Computed values

rutile GeO₂ (space group P4₂/mnm, no. 136), -1% uniaxial deformation along [001] | SG4 | cell volume per atom: 9.4 A^3/atom [measured: unstrained GeO2 (P42/mnm): volume 9.20 Å³/atom (diffraction)]
CsNaOsO₄ (space group I4̄, no. 82), biaxially strained by -1.5% in the (100) plane | HSE06 | computed minimum vertical band gap: 2.650 eV
Cu₂AgC₃N₃S₃ (space group Cm, no. 8) | PBEsol | longitudinal sound speed in the polycrystalline material: 4.560 km/s | aggregate shear-wave velocity V_S: 2.064 km/s | θ_D^el: 264.0 K
ZnGa₂GeN₄ (space group Pmm2, no. 25) | PBE0 | computed bandgap energy: 2.45 eV [measured: ZnGa2GeN4 (alloy, P63mc): band gap 3.02 eV]
BaCaScNbO6 (space group F-43m) | AK13 | electron band mass: 0.77 m0
AuSnBi (space group F4̄3m, no. 216) | HSE06 (remark: doubtful) | electronic density of states near the Fermi level (within about 0.2 eV): 0.304 states/eV per atom
K2NiF4-type Rb₂MgF₄ | PBEsol | cell volume per atom: 16.1 A^3/atom
Cd₆S₂Se₃Te (space group P3m1, no. 156) | PBEsol | lowest q = 0 optical phonon frequency ν_opt (minus sign if imaginary): 19.75 cm⁻¹ | orientation-averaged phonon thermal conductivity at 300 K: 3.861 W m-1 K-1 | basal-plane (⊥ c) lattice thermal conductivity at T = 300 K: 4.195 W m-1 K-1 | average lattice thermal conductivity of the isotopically pure crystal at 300 K: 3.923 W m-1 K-1
AlBN₂ (space group Pmn2₁, no. 31), biaxially strained by -1.5% in the (001) plane | PET-MAD-S 1.6+D3(BJ) (machine-learned potential) | orientation-averaged phonon thermal conductivity at 300 K: 95.24 W m-1 K-1 | average lattice thermal conductivity of the isotopically pure crystal at 300 K: 97.51 W m-1 K-1
Cu₂ZnCl₄ (space group I4̄2m, no. 121) | HISS+SOC | computed minimum vertical band gap: 3.926 eV | hole eff. mass (directional harmonic avg.): 1.683 m0 | VRH shear modulus G: 9.41 GPa | modulus of elasticity (Hill average): 24.50 GPa | elastic stiffness coefficient c11: 25.94 GPa | elastic stiffness coefficient c12: 14.79 GPa
Zr₂NbRh (space group P4/mmm, no. 123) | r2SCAN | electronic density of states near the Fermi level (within about 0.2 eV): 0.960 states/eV per atom | average Fermi velocity: 3.634 10⁵ m/s | isotropically averaged Drude plasma energy: 4.964 eV | basal-plane Drude plasma energy ħω_p: 5.443 eV | Drude ħω_p (c-axis component): 3.830 eV | bulk resistivity × MFP, directional mean: 9.284 10⁻¹⁶ Ω m²
L21 Zr₂TiAl | LDA | computed bandgap energy: 0.00 eV
LaSbS₂F₂ (space group Pmn2₁, no. 31) | SevenNet-l3i5+D3(BJ) (machine-learned potential) (remark: without LO-TO splitting) | highest-frequency Γ mode without LO–TO splitting: 379 cm⁻¹
CaF2 (space group Pnnm) | B3PW91 | computed minimum vertical band gap: 9.306 eV [measured: CaF2 (fluorite, Fm-3m): smallest direct gap 11.7 eV (single crystal, Γ15-Γ1 interband transition, above exciton peak, reflection spectra)]
Sc₈Si₃C₃ (space group C2, no. 5) | PET-OMat-S (machine-learned potential) | E_form: -0.51 eV atom⁻¹
Tl₂TeCl₂Br₄ (space group I4/m, no. 87) | LDA | cell volume per atom: 28.6 A^3/atom